First-principles data

monoclinic Hf2VN3 [#10], -2.4% (001) biaxial strain; PBEsol; cell length a: 5.272 Å; lattice constant b: 3.033 Å; lattice parameter c: 7.728 Å; calculated density: 12.09 g/cm³; avg. NN distance rNN: 2.128 Å; shortest bond length from Hf to its first coordination sphere: 2.108 Å
NiSBr, sheet, +1.5% uniaxial strain along a shortest lattice vector; LDA; cell length a: 3.357 Å; lattice constant b: 4.519 Å; avg. NN distance rNN: 2.268 Å; z_max − z_min of the atomic positions: 5.241 Å; shortest bond length from S to its first coordination sphere: 2.217 Å; longest S–neighbour distance in the first coordination sphere: 2.305 Å
tetragonal B2S2Te [#109], uniaxial strain ε = -1.2% along [110]; PBE; cell length a: 6.229 Å; lattice parameter c: 8.751 Å; calculated density: 4.174 g/cm³; avg. NN distance rNN: 2.008 Å; shortest bond length from Te to its first coordination sphere: 2.259 Å; longest Te–neighbour distance in the first coordination sphere: 2.259 Å
orthorhombic PtNiSi2 [#26], -1.5% (001) biaxial strain; PBE; cell length a: 3.423 Å; lattice constant b: 5.773 Å; lattice parameter c: 5.482 Å; calculated density: 9.502 g/cm³; avg. NN distance rNN: 2.323 Å; shortest bond length from Si to its first coordination sphere: 2.297 Å
monoclinic PbSi2 [#12], +1.6% (001) biaxial strain; PBE; cell length a: 14.09 Å; lattice constant b: 4.259 Å; lattice parameter c: 5.988 Å; calculated density: 5.387 g/cm³; avg. NN distance rNN: 2.484 Å; shortest bond length from Pb to its first coordination sphere: 2.695 Å
rhombohedral Ni3Fe [#166], -1% (0001) biaxial strain; PBEsol; cell length a: 2.436 Å; lattice parameter c: 24.31 Å; calculated density: 9.248 g/cm³; avg. NN distance rNN: 2.436 Å; shortest bond length from Fe to its first coordination sphere: 2.436 Å; longest Fe–neighbour distance in the first coordination sphere: 2.465 Å
HfZrO4 [P-4m2]; PBE; cell length a: 3.609 Å; lattice parameter c: 5.270 Å; calculated density: 8.072 g/cm³; avg. NN distance rNN: 2.071 Å; shortest bond length from Hf to its first coordination sphere: 2.066 Å; longest Hf–neighbour distance in the first coordination sphere: 2.066 Å
tetragonal BaTiO3 [P4mm]; PBEsol; cell length a: 3.968 Å; lattice parameter c: 4.070 Å; calculated density: 6.044 g/cm³; avg. NN distance rNN: 2.089 Å; vs lab value: a = 4, c = 4.03 Å (tetragonal perovskite (E2_1)), density = 6 g/cm³ (perovskite, approximate)
zinc-blende GaN [F-43m]; PBE; cell length a: 4.549 Å; calculated density: 5.907 g/cm³; avg. NN distance rNN: 1.970 Å; vs lab value: a = 4.5 Å (cubic), density = 6.095 g/cm³ (zincblende)
orthorhombic Hf4ZrN5 [#71]; PBE; cell length a: 3.219 Å; lattice constant b: 4.554 Å; lattice parameter c: 16.13 Å; calculated density: 12.29 g/cm³; avg. NN distance rNN: 2.266 Å
η-Cu2In [P63/mmc], at 6 GPa; PBE; cell length a: 4.399 Å; lattice parameter c: 5.274 Å; calculated density: 9.087 g/cm³; avg. NN distance rNN: 2.572 Å; vs lab value: Cu2In (Ni2In type, P63/mmc) at ambient pressure: a = 4.278, c = 5.249 Å
GeWO5 [I4mm], at 8 GPa; PBE; cell length a: 5.064 Å; lattice parameter c: 8.521 Å; calculated density: 5.114 g/cm³; avg. NN distance rNN: 1.789 Å; shortest bond length from O to its first coordination sphere: 1.776 Å; longest O–neighbour distance in the first coordination sphere: 1.852 Å
V2OTeI2 [P4mm], at 8 GPa; r2SCAN+rVV10; cell length a: 3.810 Å; lattice parameter c: 8.263 Å; calculated density: 6.912 g/cm³; avg. NN distance rNN: 2.448 Å; shortest bond length from V to its first coordination sphere: 1.926 Å; longest V–neighbour distance in the first coordination sphere: 1.926 Å
Sn4S5Se3 [Cm], -1.5% biaxial strain in the (100) plane; PBEsol; cell length a: 12.81 Å; lattice constant b: 7.438 Å; lattice parameter c: 7.264 Å; calculated density: 5.038 g/cm³; avg. NN distance rNN: 2.596 Å; shortest bond length from S to its first coordination sphere: 2.562 Å
cubic FeAl2O4 [#227]; PBE; cell length a: 8.208 Å; calculated density: 4.176 g/cm³; avg. NN distance rNN: 1.944 Å; vs lab value: a = 8.132 Å (polycrystal, 295 K, powder XRD), density = 4.256 g/cm³ (spinel, X-ray)
orthorhombic CuCrSi2O6 [#21]; PBE+U; cell length a: 5.404 Å; lattice constant b: 10.29 Å; lattice parameter c: 5.266 Å